DFT results

Compound & Symmetry & Theory & Cell volume per atom [A^3/atom] & observed \\
\hline
barium calcium palladium silicide Ba3CaPd3Si20 & Pm-3n & r2SCAN meta-GGA & 20.4 & - \\
potassium hydride KH & P63/mmc & r2SCAN meta-GGA & 22.4 & KH (Fm-3m): volume 23.15 Å³/atom (diffraction) \\